Calculated properties

BaCaTi2O6 [P4mm]
functional: MACE-MPA-0 (machine-learned potential)
remark: without LO-TO splitting
highest Γ-point phonon frequency: 741 cm⁻¹

hexagonal AlScY2O6 [P-6m2, #187], +1% biaxial strain in the (0001) plane, other dimensions held
functional: r2SCAN
remark: without LO-TO splitting
highest Γ-point phonon frequency: 841 cm⁻¹

rhombohedral CdCaLi4Ge2 [R-3m, #166]
functional: SevenNet-0 (machine-learned potential)
remark: without LO-TO splitting
highest Γ-point phonon frequency: 358 cm⁻¹

half-Heusler TaFeSb [F-43m]
functional: PBEsol
remark: without LO-TO splitting
highest Γ-point phonon frequency: 282 cm⁻¹

zincblende zinc sulfide
functional: r2SCAN
remark: without LO-TO splitting
highest Γ-point phonon frequency: 271 cm⁻¹
experimental value: highest zone-centre phonon 277.5 cm⁻¹ (16 K, Raman scattering)

cubic SnPbBa2O6 [Fm-3m, #225]
functional: RPBE
remark: without LO-TO splitting
highest Γ-point phonon frequency: 629 cm⁻¹

TaNbSb2 [Imm2]
functional: PBEsol
remark: without LO-TO splitting
highest Γ-point phonon frequency: 238 cm⁻¹

Fe3Ir3AsP2 [Pm]
functional: MACE-MPA-0 (machine-learned potential)
remark: without LO-TO splitting
highest Γ-point phonon frequency: 376 cm⁻¹

monoclinic GeSi7 [Pm, #6], -2.4% uniaxial strain along [001]
functional: PBEsol
remark: without LO-TO splitting
highest Γ-point phonon frequency: 504 cm⁻¹

tetragonal AuPtFe6 [P4/mmm, #123]
functional: MACE-MPA-0 (machine-learned potential)
remark: without LO-TO splitting
highest Γ-point phonon frequency: 209 cm⁻¹

monoclinic Zr2S3Se [Cm, #8]
functional: GFN1-xTB (tight binding)
remark: doubtful: it relaxed to a cell whose proportions differ from the given one's by over 8%; without LO-TO splitting
highest Γ-point phonon frequency: 340 cm⁻¹

HT-lithium cobalt oxide, +1.5% uniaxial strain along [0001], other dimensions held
functional: vdW-DF-cx
remark: without LO-TO splitting
highest Γ-point phonon frequency: 574 cm⁻¹
experimental value: unstrained LiCoO2 (rhombohedral layered, R-3m): highest zone-centre phonon 595 cm⁻¹ (Raman spectroscopy)